Computed values

| Compound | Space group | Case | Functional | Atomic volume [Å3/atom] | experiment |
|---|---|---|---|---|---|
| cubic ZrV4W | F-43m, #216 | - | r2SCAN+rVV10 | 15.1 | - |
| trigonal ZrTi5O3 | P31m, #157 | - | r2SCAN | 12.8 | - |
| cubic Mg2HgPb | Fm-3m, #225 | - | B1WC | 22.5 | - |
| monoclinic CdZn3Se2Te2 | Pm, #6 | biaxial ε_∥ = -3.6%, (010) plane | Stillinger-Weber (force field) | 25.7 | - |
| orthorhombic K4Br3Cl | Imm2, #44 | - | PBEsol | 42.1 | - |
| stannite-type CZTSe | - | biaxial ε_∥ = -1%, (110) plane | r2SCAN+D3(BJ) | 22.4 | unstrained Cu2ZnSnSe4 (I-42m): volume = 22.93 Å³/atom (diffraction) |
| Mg2OS | I-42d | - | MACE-MPA-0 (machine-learned potential) | 17.0 | - |
| tetragonal MgZnCdBeSe4 | I-4, #82 | - | MACE-MPA-0 (machine-learned potential) | 24.1 | - |
| monoclinic Sr2SiS4 | P21/m, #11 | - | HSE06 | 24.7 | - |
| trigonal InB2P2Sb | P3m1, #156 | - | HSE06 | 18.1 | - |
| hexagonal LaCuO2 | P63/mmc, #194 | - | r2SCAN+D3(BJ)-ATM | 18.0 | LaCuO2 (R-3m): volume = 18.10 Å³/atom (diffraction) |
| Ca2Pt5AuAl4 | Cmmm | - | PET-OMAD-S (machine-learned potential) | 17.7 | - |
| hexagonal CoGeN2 | P63/mmc, #194 | - | WC | 10.2 | - |
| monoclinic Cs2KLa3Te6 | C2/m, #12 | - | PBEsol | 40.6 | - |
| Ag2HSeI | P21/m | - | PBEsol | 23.4 | - |
| tetragonal Sn4PbTe5 | I4, #79 | - | LDA | 30.8 | - |
| cubic HfNH | F-43m, #216 | - | SCAN+rVV10 | 9.9 | - |
| tetragonal Hf3AgGa2 | P4/mmm, #123 | - | PBEsol | 18.0 | - |
| L10 NiFe | - | - | r2SCAN | 11.2 | volume = 11.49 Å³/atom (diffraction) |
| trigonal cerium oxyselenide | P-3m1, #164 | - | SOGGA | 18.3 | - |
| tetragonal Ta2AgCu5 | P4/mmm, #123 | - | SevenNet-0 (machine-learned potential) | 13.9 | - |
| NbS2 | Cm | - | LDA | 18.1 | - |
| monoclinic indium(III) bromide | C2/m, #12 | - | rVV10 | 31.6 | volume = 30.33 Å³/atom (diffraction) |
| cubic niobium monoxide | Pm-3m, #221 | [111] axis strained uniaxially by +0.5% | LAK | 12.9 | unstrained NbO (Pm-3m): volume = 12.44 Å³/atom (diffraction) |